Calculations on TiSi (Cmmm, #65) with DFT (PBE) yield a lattice constant a of 3.645 Å, a unit cell dimension b of 4.231 Å, a unit-cell edge length c of 3.802 Å, a ρ<sub>calc</sub> of 4.302 g/cm³, an average nearest-neighbour interatomic distance of 2.634 Å and a d<sub>min</sub>(Ti–first shell) of 2.634 Å. Measurements on TiSi (FeB type, Pnma) find a density of 4.34 g/cm³.

Calculations on high tridymite (SiO<sub>2</sub>) (-2% equibiaxial strain in (11-20)) with PBE+D3(BJ) yield an average electron effective mass of 1.16 m₀. Measurements on SiO2 (amorphous) find an electron mass of 0.5 m_e (film, tunnelling effective mass, thermally grown thin oxide, Fowler-Nordheim tunnelling).

Calculations on Ge3SiO8 (C2/m) (+2% uniaxial strain along [001]) with DFT (PBE) yield a volume per atom of 9.4 Å³ per atom.

With PET-MAD-S 1.6 (machine-learned potential), we obtain for Sr<sub>2</sub>ZrTiO<sub>6</sub> (P4mm, #99) (at a pressure of 6 GPa) a volume per atom of 12.7 Å³ per atom.

With PET-OMAD-S+D3(BJ) (machine-learned potential), we obtain for AlB<sub>3</sub>N<sub>4</sub> (Pmm2, #25) (at a pressure of 2 GPa) a volume per atom of 9.6 Å³ per atom.

With SevenNet-0 (machine-learned potential), we obtain for Ga<sub>2</sub>Al<sub>3</sub>As<sub>4</sub>P (R3m, #160) a Hill shear modulus of 32.26 GPa, a modulus of elasticity (Hill average) of 83.47 GPa, an elastic stiffness coefficient c<sub>11</sub> of 115.8 GPa, an elastic stiffness coefficient c<sub>12</sub> of 47.03 GPa, an elastic stiffness coefficient c<sub>13</sub> of 40.72 GPa and an elastic stiffness coefficient c<sub>33</sub> of 118.8 GPa.

With LDA+SOC, we obtain for an isolated sheet of Re<sub>2</sub>S<sub>3</sub>Se (remark: doubtful: it includes the strain energy of another functional's geometry) a heat of formation of -0.39 eV atom⁻¹.

With DFT (PBEsol), we obtain for Ga<sub>2</sub>AlN<sub>3</sub> (P3m1, #156) (+0.8% strain applied along the [0001] axis) (remark: without LO-TO splitting) an ω<sub>max</sub>(Γ) of 737 cm^-1.

With DFT-LDA, we obtain for AgCu3O2 (Cmce) (+2% biaxial strain in the (001) plane) a calculated band gap of 0.60 eV.

Calculations on γ-TeO<sub>2</sub> with SevenNet-l3i5 (machine-learned potential) yield a volume per atom of 16.8 Å³ per atom. In the lab, it shows a volume of 15.23 Å³/atom (diffraction).

With PBEsol+D3, we obtain for Mg3H4O5 (P-3m1) (+1.6% uniaxial strain along [1-100]) a hole eff. mass (directional harmonic avg.) of 1.186 m₀.

Calculations on GeSe<sub>2</sub> (P-3m1, #164) with TPSS yield a density of states within about 0.2 eV of the Fermi energy of 0.272 states/eV per atom and a mean carrier speed at the Fermi energy of 3.315 10⁵ m/s.

Calculations on Pb<sub>3</sub>Si<sub>3</sub>CGe<sub>5</sub> (P3m1, #156) with PET-OMat-S (machine-learned potential) yield a volume per atom of 24.9 Å³ per atom.

With SevenNet-0 (machine-learned potential), we obtain for Sn<sub>4</sub>Ge<sub>3</sub>C (P-43m, #215) (at a pressure of 4.5 GPa) a volume per atom of 24.0 Å³ per atom.

With PBE+D3, we obtain for AsP2 (C2/m) (remark: doubtful: it includes the strain energy of another functional's geometry) a total energy with respect to the P21/m structure of -51.37 meV/atom.

Calculations on SnSi<sub>4</sub>CGe<sub>4</sub> (R3m, #160) with DFT (PBE) (remark: doubtful: it includes the strain energy of another functional's geometry) yield a heat of formation of 0.36 eV atom⁻¹.

With DFT-LDA, we obtain for ZrNi3Si8 (C222) a density of states within about 0.4 eV of the Fermi energy of 0.481 states/eV per atom.

Calculations on PdZrP2 (P4/nmm) with DFT (PBE) yield a volume per atom of 16.1 Å³ per atom.

With PBE0, we obtain for Sc<sub>2</sub>InAlN<sub>4</sub> (I-4m2, #119) (+1.6% equibiaxial strain in (100)) a calculated smallest valence-to-conduction band gap at the same k-point of 3.557 eV.

With DFT (PBE), we obtain for InLiO (P4/mmm, #123) (-1.6% equibiaxial strain in (110)) a density of states within about 0.2 eV of the Fermi energy of 0.141 states/eV per atom.

Calculations on LiFeS<sub>2</sub>O<sub>8</sub> (C2/m, #12) (+1.5% biaxial strain parallel to (100), zero out-of-plane strain) with PBE+U yield a magnetic moment of 0.42 μB/atom.

Calculations on Pt<sub>2</sub>SbAs (P-6m2, #187) with DFT (PBEsol) yield a heat of formation of -0.32 eV atom⁻¹.

With DFT (PBEsol), we obtain for In<sub>3</sub>NPAs (P3m1, #156) a density of states within about 0.2 eV of the Fermi energy of 0.121 states/eV per atom.

Calculations on PtPdTe4 (P21/c) (+2.4% uniaxial strain along [001]) with hybrid DFT (HSE06) yield a calculated band gap of 0.00 eV.